First-principles data

## iron boride (FeB2) [R-3m]
HSE12s+SOC results
volume: 7.2 Å³ per atom
expt.: FeB2 (P6/mmm): volume = 8.12 Å³/atom (diffraction)